Simulation summary

Task: estimate the LDA result for Ga₂NSb [Cm].
Answer: density of states within about 0.4 eV of the Fermi level 0.195 states/eV per atom

Task: estimate the PET-OMAD-S (machine-learned potential) result for K4PbO4 [P-1] (at 0.5 GPa).
Answer: volume 20.4 Å³/atom
Measurements on K4PbO4 (P-1) at ambient pressure find a volume of 20.79 Å³/atom (diffraction).

Task: estimate the GGA-PBEsol result for TaNbO₅ [P2/m] (ε_biax = +0.75% in the (001) plane).
Answer: lattice constant a 6.846 Å, lattice constant b 3.884 Å, lattice constant c 7.655 Å, density 6.049 g/cm³, mean distance to the nearest neighbour 1.930 Å and shortest distance from O to its first shell of neighbours 1.876 Å

Task: estimate the r²SCAN result for RuPtAgAl [P4̄3m] (remark: doubtful).
Answer: magnetic moment 0.21 μB/atom

Q: What does WC give for La₂MoN₂O₂ [P6̄m2] (under 3 GPa pressure)?
A: The calculated band gap is 0.00 eV.

Q: What does GGA-PBEsol give for Be2TaVC2 [P-6m2]?
A: The volume is 8.6 Å³/atom.

Q: What does HSE06@PBE give for PbZrO₃ [Amm2] (ε_biax = -1.5% in the (100) plane)?
A: The calculated band gap is 3.65 eV.

Task: estimate the GGA-PBE result for HfTi2S5Se [P3m1] (remark: doubtful).
Answer: density of states within about 0.2 eV of the Fermi level 0.115 states/eV per atom

Task: estimate the LDA result for ordered Cd₂PbSe₀.₅S₂.₅ [P3m1].
Answer: hole mass (harmonic mean over directions) 1.144 m_e

Q: What does GGA-PBE give for ordered Ga₀.₇₅Al₀.₂₅N [P3m1] (-0.75% [0001] uniaxial strain) (remark: without LO-TO splitting)?
A: The highest zone-center phonon is 747 cm-1.

Q: What does PET-OMAD-S (machine-learned potential) give for a sheet of SnS2?
A: The mean in-plane Young's modulus of the sheet is 63.13 N/m.

Q: What does PBE+D3(BJ) give for WReS₂Se₂ [P3m1]?
A: The density is 8.939 g/cm³, the mean distance to the nearest neighbour is 2.443 Å, the lattice constant a is 3.188 Å, the lattice constant c is 12.50 Å and the mean distance from the W site to its 6 nearest neighbours is 2.469 Å.

Task: estimate the LDA result for ZrMoMn₂Ru₄ [R3̄m] (ε_biax = -0.75% in the (0001) plane).
Answer: calculated band gap 0.00 eV

Q: What does MACE-MPA-0 (machine-learned potential) give for Si₂N₂O [Cmc2₁] (under biaxial strain of +3% in the (001) plane, other dimensions fixed)?
A: The energy relative to the unstrained cell is 25.54 meV/atom and the mean in-plane stress, positive in tension is 11.01 GPa.

Q: What does PBE+U give for Na₂FeS₂O₆ [C2/m]?
A: The formation energy is -1.86 eV/atom.

Task: estimate the r2SCAN+rVV10 result for Sr₃ZnFe₂O₆ [P4/mmm].
Answer: density of states within about 0.4 eV of the Fermi level 0.161 states/eV per atom, spin polarisation near the Fermi level -46.93 % and largest spin moment on one atom 3.240 μB

Task: estimate the PET-OMat-S (machine-learned potential) result for an ultrathin sheet of W₂MoS₄Se₂ (+1.5% in-plane biaxial strain).
Answer: energy relative to the unstrained cell 6.262 meV/atom and mean in-plane stress, positive in tension 2.167 N/m

Task: estimate the r2SCAN+D3(BJ) result for B₂NP [Amm2] (under 3 GPa pressure).
Answer: volume 11.6 Å³/atom

Q: What does PET-OMat-S (machine-learned potential) give for ordered CoNiSi₀.₅Ge₀.₅ [Pm] (+0.75% [001] uniaxial strain)?
A: The energy relative to the unstrained cell is 0.413 meV/atom and the uniaxial stress, positive in tension is 1.552 GPa.

Q: What does GGA-PBE give for ZnSiAsSb [R3m]?
A: The volume is 25.6 Å³/atom.

Task: estimate the SevenNet-0 (machine-learned potential) result for BiScO₃ [P3m1].
Answer: lowest optical phonon at the zone centre (negative if imaginary) 87.77 cm⁻¹

Q: What does GGA-PBEsol give for GeSi7 [R3] (-1.5% biaxial strain in the (0001) plane, other dimensions held) (remark: doubtful)?
A: The density of states within about 0.2 eV of the Fermi level is 0.130 states/eV per atom.

Task: estimate the GGA-PBE result for TaNbC [P3m1] (ε_biax = -1.5% in the (112̄0) plane).
Answer: density of states at the Fermi level 0.263 states/eV per atom, energy relative to the unstrained cell 10.21 meV/atom and mean in-plane stress, positive in tension -7.778 GPa

Q: What does r²SCAN give for anticotunnite Na₂S?
A: The formation energy is -1.25 eV/atom.
Experimentally, Na2S (cubic, Fm-3m) has a formation enthalpy of -372 kJ/mol (298 K).

Q: What does LDA give for BaH₂ [Fm3̄m]?
A: The mean electronic relative permittivity is 4.053.

Q: What does rev-vdW-DF2 give for beta-P₄S₅ (strained +5.4% in shear between [100] and [010]) (remark: doubtful)?
A: The hole mass (harmonic mean over directions) is 1.260 m_e.

Q: What does PBE+D3(BJ) give for wurtzite BeTe?
A: The volume is 21.8 Å³/atom.

Q: What does PBE+D3(BJ) give for NbWMo₂Se₈ [Imm2] (ε_biax = +0.75% in the (010) plane)?
A: The longest distance from Se to its first shell of neighbours is 2.590 Å and the strain normal to the (010) plane is -0.288 %.

Task: estimate the GGA-PBE result for LuInGa₂O₆ [P3̄m1].
Answer: bulk modulus 167 GPa

Q: What does GGA-PBEsol give for berlinite (AlPO4) [P3121] (at 15 GPa)?
A: The change in volume is -23.90 %.

Task: estimate the GGA-PBE result for SrPbTi₂O₆ [P4/mmm] (under biaxial strain of +2% in the (001) plane, other dimensions fixed).
Answer: energy relative to the unstrained cell 11.66 meV/atom and mean in-plane stress, positive in tension 7.190 GPa

Q: What does GGA-PBE give for an ultrathin sheet of Bi₂Te₂Se (+1.6% in-plane biaxial strain)?
A: The hole mass (harmonic mean over directions) is 0.579 m_e.